Calculated properties

| compound | space group | system | experimental value | method | remark | result |
|---|---|---|---|---|---|---|
| Na₂MnO₃ | C2/m, #12 | - | - | r2SCAN meta-GGA | not the ground state | magnetic moment per atom 0.5 μB/atom |
| PdMnSb | I-4m2, #119 | at the lattice parameters of CuMnSb | unstrained PdMnSb (C1b, F-43m): saturation moment per atom 1.32 μB | SCAN | - | magnetic moment per atom 0.0 μB/atom |
| Fe5B2Si | I4/mcm | - | - | DFT (PBEsol) | - | formation energy per atom -0.4 eV per atom |
| ZrMoPt₄Si₆ | Pm, #6 | under uniaxial strain of +1.5% in the [001] direction, other dimensions fixed | - | DFT (PBEsol) | - | mean NN distance 2.462 Å; minimum distance from Si to its nearest neighbors 2.404 Å; maximum first-shell Si–neighbour separation r_max 2.901 Å |
| Ga₄P₂AsSb | Cm, #8 | - | - | HSE06 hybrid DFT | - | calculated E_g 0.9 eV |
| Ni₅Al₃ | Cmmm, #65 | - | - | DFT (PBEsol) | - | average volume per atom 11 A^3/atom |
| B2 TiCo | Pm-3m | -2.25% uniaxial strain along [111] | - | DFT-LDA | doubtful | electronic density of states near the Fermi level (within about 0.2 eV) 1.294 states/eV per atom; average electron speed at the Fermi level 3.391 10⁵ m/s; strain energy E_s 3.467 meV/atom; longitudinal stress in uniaxial tension (+) or compression (−) -4.160 GPa |
| Fe₂CO | R-3m, #166 | - | - | AM05 | - | electronic density of states near the Fermi level (within about 0.2 eV) 0.870 states/eV per atom; average electron speed at the Fermi level 1.978 10⁵ m/s; spin polarisation of the electronic states near the Fermi level -77.36 %; largest local spin magnetic moment μ_spin 1.748 μB |
| Na₂LiNi₃O₆ | P-1, #2 | - | - | r2SCAN meta-GGA | - | largest local spin magnetic moment μ_spin 0.851 μB |
| AlBN2 | Cm | +0.5% biaxial strain in the (001) plane | - | PW91 | - | average volume per atom 9 A^3/atom |
| Re₄Se₅S₃ | Cm, #8 | - | - | rev-vdW-DF2 | - | electronic density of states near the Fermi level (within about 0.4 eV) 0.454 states/eV per atom |
| AuCu2AsS4 | P-42m | - | - | PW91 | - | average volume per atom 21 A^3/atom |
| HfNbSi₄ | F222, #22 | - | - | PET-OMat-S (machine-learned potential) | - | formation energy per atom -0.5 eV per atom |
| Sr₂TiSnO₆ | Fm-3m, #225 | - | - | DFT (PBE) | - | average volume per atom 13 A^3/atom |
| rutile TiO₂ | P4₂/mnm, #136 | +1% (001) biaxial strain, out-of-plane dimension fixed | - | PET-OMat-S (machine-learned potential) | - | strain energy E_s 2.804 meV/atom; mean in-plane stress σ_∥ (positive = tensile) 4.088 GPa |
| cubic AgMgF₃ | - | - | - | DFT-LDA | - | average volume per atom 11 A^3/atom |
| PtAgCuAl | Pmmm, #47 | +1% biaxial strain parallel to (001) | - | PBE+SOC | - | electronic density of states near the Fermi level (within about 0.2 eV) 0.379 states/eV per atom; average electron speed at the Fermi level 6.666 10⁵ m/s |
| SrSnO₃ | Pm-3m, #221 | at the lattice parameters of SrTiO₃ | unstrained SrSnO3 (Pnma): static permittivity 12 (ceramic) | DFT (PBE) | - | static ε_r 26 |
| CsPbI₂Br | Pmmm, #47 | input space group Pmmm, No. 47 | CsPbI2Br (P21/m): volume 48.16 Å³/atom (295 K, diffraction) | PET-OMAD-S (machine-learned potential) | - | average volume per atom 44 A^3/atom |
| Mo₆C₅ | C2/m, #12 | - | - | DFT-LDA | - | electronic density of states near the Fermi level (within about 0.4 eV) 0.601 states/eV per atom |
| PbNi₂O₃ | Cmmm, #65 | 4 GPa | - | DFT (PBEsol) | - | electronic density of states near the Fermi level (within about 0.2 eV) 0.672 states/eV per atom; spin polarisation of the electronic states near the Fermi level -27.72 %; largest local spin magnetic moment μ_spin 0.211 μB |
| ZrPtGe | F-43m, #216 | - | - | PW91 | - | lowest optical-branch frequency at the BZ center (negative for an imaginary mode) 169.3 cm-1; ε_∞ (isotropic average) 17.94; orientationally averaged refractive index in the long-wavelength limit 4.236; optical birefringence (extraordinary minus ordinary) 0.000 |
| In₅Sb₄Bi | Imm2, #44 | +1.5% biaxial strain parallel to (001) | - | DFT (PBEsol) | - | maximum first-shell In–neighbour separation r_max 2.911 Å; strain perpendicular to the (001) plane -1.730 % |
| PdCoNi₆ | P4/mmm, #123 | - | - | DFT (PBEsol) | - | electronic density of states near the Fermi level (within about 0.2 eV) 1.382 states/eV per atom; spin polarisation of the electronic states near the Fermi level -74.56 %; largest local spin magnetic moment μ_spin 1.771 μB |